First-principles data

Q: What does DFT (r2SCAN) give for monoclinic SiGe5O12 in Cm (pressure: 6 GPa)?
A: The lattice constant a is 11.62 Å, the cell parameter along the b axis is 9.209 Å, the c lattice constant is 4.610 Å, the D_calc is 4.274 g/cm³, the mean NN distance is 1.686 Å and the shortest O–neighbor distance in the first coordination shell is 1.592 Å.

Q: What does DFT-PBEsol give for monoclinic FeSn in C2/m (moments aligned ferromagnetically)?
A: The lattice constant a is 12.80 Å, the cell parameter along the b axis is 4.145 Å, the c lattice constant is 5.151 Å, the D_calc is 8.745 g/cm³, the mean NN distance is 2.552 Å and the lattice angle β of the conventional cell is 103.9 °.

Task: estimate the DFT (r2SCAN) result for orthorhombic AgC2N3 in Pnma (biaxially strained by +1.2% in the (100) plane).
Answer: lattice constant a 15.98 Å, cell parameter along the b axis 3.545 Å, c lattice constant 6.274 Å, D_calc 3.249 g/cm³, mean NN distance 1.338 Å and shortest N–neighbor distance in the first coordination shell 1.171 Å
When AgC2N3 (Pnma) is measured, a = 16.133, b = 3.612, c = 5.983 Å (diffraction, on the paper's own axes).

Task: estimate the DFT-PBEsol result for hexagonal HgTe in P6_3/mmc (pressure: 2 GPa) (remark: doubtful: the k-mesh, or the interpolation on it, may be too coarse).
Answer: lattice constant a 4.824 Å, c lattice constant 6.346 Å, mean NN distance 2.785 Å, shortest Te–neighbor distance in the first coordination shell 2.785 Å and maximum distance from Te to its first-shell neighbors 2.785 Å

Task: estimate the DFT (r2SCAN) result for rhombohedral CoNiGe2Si2 in R3m.
Answer: lattice constant a 3.865 Å, c lattice constant 19.12 Å, D_calc 6.426 g/cm³, mean NN distance 2.314 Å, shortest Si–neighbor distance in the first coordination shell 2.250 Å and maximum distance from Si to its first-shell neighbors 2.374 Å

Task: estimate the DFT (r2SCAN) result for an isolated sheet of ordered HfSe0.75Te1.25.
Answer: lattice constant a 3.917 Å, cell parameter along the b axis 13.55 Å, mean NN distance 2.757 Å, thickness between the outermost atoms 3.642 Å, shortest Se–neighbor distance in the first coordination shell 2.662 Å and maximum distance from Se to its first-shell neighbors 2.674 Å

Task: estimate the DFT-PBEsol result for tetragonal ordered V3Al0.5Ga0.5 in P-4m2 (biaxially strained by -0.5% in the (001) plane).
Answer: lattice constant a 4.746 Å, c lattice constant 9.425 Å, D_calc 6.293 g/cm³, mean NN distance 2.416 Å, shortest V–neighbor distance in the first coordination shell 2.317 Å and maximum distance from V to its first-shell neighbors 2.922 Å

Task: estimate the hybrid DFT (HSE06) result for Mg2SnCdSe4 in C2/m (-1.5% biaxial strain in the (010) plane).
Answer: lattice constant a 13.19 Å, cell parameter along the b axis 4.055 Å, c lattice constant 6.804 Å, D_calc 5.518 g/cm³, mean NN distance 2.745 Å and shortest Se–neighbor distance in the first coordination shell 2.689 Å

Task: estimate the DFT (r2SCAN) result for In7P6Sb in R3m.
Answer: lattice constant a 4.237 Å, c lattice constant 72.91 Å, D_calc 4.884 g/cm³ and mean NN distance 2.572 Å

Q: What does DFT (r2SCAN) give for orthorhombic LiMgFeO3 in Imm2?
A: The lattice constant a is 2.955 Å, the cell parameter along the b axis is 4.076 Å, the c lattice constant is 8.922 Å, the D_calc is 4.176 g/cm³, the mean NN distance is 2.035 Å and the shortest O–neighbor distance in the first coordination shell is 2.023 Å.

Task: estimate the DFT (r2SCAN) result for CoNiV2Sb4 in P-3m1 (-0.75% biaxial strain in the (0001) plane).
Answer: lattice constant a 3.725 Å, c lattice constant 12.03 Å, D_calc 8.118 g/cm³, mean NN distance 2.579 Å, shortest Ni–neighbor distance in the first coordination shell 2.556 Å and maximum distance from Ni to its first-shell neighbors 2.556 Å

Task: estimate the hybrid DFT (HSE06) result for LiVSe2 in R3m (-0.75% biaxial strain in the (0001) plane).
Answer: lattice constant a 3.350 Å, c lattice constant 20.20 Å, D_calc 5.477 g/cm³, mean NN distance 2.508 Å, shortest V–neighbor distance in the first coordination shell 2.473 Å and maximum distance from V to its first-shell neighbors 2.479 Å

Q: What does DFT (r2SCAN) give for monoclinic ordered Zr0.5Ti0.5O2 in P2_1?
A: The lattice constant a is 4.876 Å, the cell parameter along the b axis is 4.977 Å, the c lattice constant is 5.130 Å, the D_calc is 5.418 g/cm³, the mean NN distance is 1.968 Å and the lattice angle β of the conventional cell is 90.07 °.
When Zr0.5Ti0.5O2 (orthorhombic, Pbcn) is measured, the density is 5.15 g/cm³ (theoretical density from unit cell).

Q: What does r2SCAN+D3(BJ) give for triclinic C16H22O8 in P-1 (pressure: 2 GPa) (remark: doubtful: two programs disagree under rVV10)?
A: The lattice constant a is 6.302 Å and the cell parameter along the b axis is 7.296 Å.
As measured, C16H22O8 (P-1) has a = 7.752, b = 9.354, c = 6.814 Å (293 K, X-ray diffraction, on the paper's own axes).

Task: estimate the hybrid DFT (HSE06) result for orthorhombic MgGa2SnN4 in Pmm2 (-2.4% [010] uniaxial strain).
Answer: lattice constant a 3.280 Å, cell parameter along the b axis 6.434 Å, c lattice constant 4.723 Å, D_calc 5.639 g/cm³, mean NN distance 1.961 Å and shortest Ga–neighbor distance in the first coordination shell 1.882 Å

Q: What does DFT (r2SCAN) give for monoclinic Ti4NbMo3Fe4 in P2/m (pressure: 8 GPa)?
A: The lattice constant a is 5.079 Å, the cell parameter along the b axis is 5.075 Å, the c lattice constant is 6.553 Å, the D_calc is 7.822 g/cm³, the mean NN distance is 2.518 Å and the shortest Fe–neighbor distance in the first coordination shell is 2.412 Å.

Task: estimate the DFT-PBEsol result for Ag2Cu7 in Immm.
Answer: lattice constant a 2.681 Å, cell parameter along the b axis 3.379 Å, c lattice constant 25.02 Å, D_calc 9.677 g/cm³ and mean NN distance 2.530 Å

Q: What does DFT (r2SCAN) give for monoclinic ordered K0.5Rb0.5CdIrCl6 in C2 (+2% [100] uniaxial strain)?
A: The lattice constant a is 15.82 Å, the cell parameter along the b axis is 11.31 Å, the c lattice constant is 6.510 Å, the D_calc is 3.654 g/cm³, the mean NN distance is 2.485 Å and the shortest Rb–neighbor distance in the first coordination shell is 3.226 Å.

Task: estimate the DFT (r2SCAN) result for Ti3Pd2PtGe2Si in Amm2 (+2% uniaxial strain along [001]).
Answer: lattice constant a 3.672 Å, cell parameter along the b axis 11.32 Å, c lattice constant 6.654 Å, D_calc 8.705 g/cm³, mean NN distance 2.552 Å and shortest Pd–neighbor distance in the first coordination shell 2.480 Å

Task: estimate the DFT (r2SCAN) result for Ga8P2As4BiSb in I-42m.
Answer: lattice constant a 5.751 Å, c lattice constant 23.04 Å, D_calc 5.449 g/cm³ and mean NN distance 2.466 Å

Task: estimate the DFT (r2SCAN) result for tetragonal Hf4Ru3Zn in P4/mmm (pressure: 8 GPa).
Answer: lattice constant a 3.196 Å, c lattice constant 12.83 Å, D_calc 13.72 g/cm³, mean NN distance 2.764 Å, shortest Ru–neighbor distance in the first coordination shell 2.756 Å and maximum distance from Ru to its first-shell neighbors 2.774 Å

Task: estimate the hybrid DFT (HSE06) result for tetragonal Ag2Li2TiS4 in I-42m (+1% [001] uniaxial strain).
Answer: lattice constant a 5.898 Å, c lattice constant 11.05 Å, D_calc 3.504 g/cm³, mean NN distance 2.370 Å, shortest Ti–neighbor distance in the first coordination shell 2.257 Å and maximum distance from Ti to its first-shell neighbors 2.257 Å

Q: What does r2SCAN+rVV10 give for PbMgSe2 in Pmmn?
A: The lattice constant a is 4.331 Å, the cell parameter along the b axis is 4.495 Å, the c lattice constant is 11.85 Å, the D_calc is 5.608 g/cm³, the mean NN distance is 2.679 Å and the shortest Mg–neighbor distance in the first coordination shell is 2.566 Å.

Q: What does DFT (r2SCAN) give for rhombohedral NaUO4 in R-3m (biaxially strained by +2.4% in the (0001) plane)?
A: The lattice constant a is 4.074 Å, the c lattice constant is 17.08 Å, the D_calc is 6.595 g/cm³, the mean NN distance is 2.131 Å, the shortest O–neighbor distance in the first coordination shell is 1.840 Å and the maximum distance from O to its first-shell neighbors is 2.358 Å.
Measurements on unstrained NaUO4 (R-3m) find a = 3.954, c = 17.66 Å (diffraction).

Task: estimate the r2SCAN+D3(BJ) result for orthorhombic SiClF3 in Cmc2_1 (pressure: 3 GPa) (remark: doubtful).
Answer: lattice constant a 6.732 Å

Q: What does hybrid DFT (HSE06) give for rhombohedral PbB2ZrO6 in R-3 (pressure: 4 GPa)?
A: The lattice constant a is 5.046 Å, the c lattice constant is 16.36 Å, the D_calc is 5.746 g/cm³, the mean NN distance is 1.560 Å, the shortest Pb–neighbor distance in the first coordination shell is 2.572 Å and the maximum distance from Pb to its first-shell neighbors is 2.572 Å.

Task: estimate the DFT (r2SCAN) result for orthorhombic ordered Sn0.2Ge0.4Si0.4 in Imm2.
Answer: lattice constant a 4.060 Å, cell parameter along the b axis 4.064 Å, c lattice constant 28.91 Å, D_calc 4.458 g/cm³, mean NN distance 2.462 Å and shortest Si–neighbor distance in the first coordination shell 2.406 Å

Task: estimate the DFT-PBEsol result for hexagonal U2Hf in P6/mmm.
Answer: lattice constant a 4.857 Å, c lattice constant 2.875 Å, D_calc 18.50 g/cm³ and mean NN distance 2.828 Å

Task: estimate the DFT (r2SCAN) result for rhombohedral SrB2PtO6 in R-3.
Answer: lattice constant a 4.872 Å, c lattice constant 16.91 Å, D_calc 5.738 g/cm³ and mean NN distance 1.556 Å

Q: What does DFT (r2SCAN) give for orthorhombic Sc2TaFe in Imm2?
A: The lattice constant a is 3.174 Å, the cell parameter along the b axis is 4.777 Å, the c lattice constant is 9.549 Å, the D_calc is 7.494 g/cm³ and the mean NN distance is 2.591 Å.

Task: estimate the DFT (r2SCAN) result for CuHfNS in R-3m.
Answer: lattice constant a 3.626 Å, c lattice constant 29.36 Å, D_calc 8.587 g/cm³ and mean NN distance 2.227 Å

Task: estimate the DFT (r2SCAN) result for cubic KTlRuF6 in F-43m.
Answer: lattice constant a 8.400 Å, D_calc 5.139 g/cm³ and mean NN distance 2.162 Å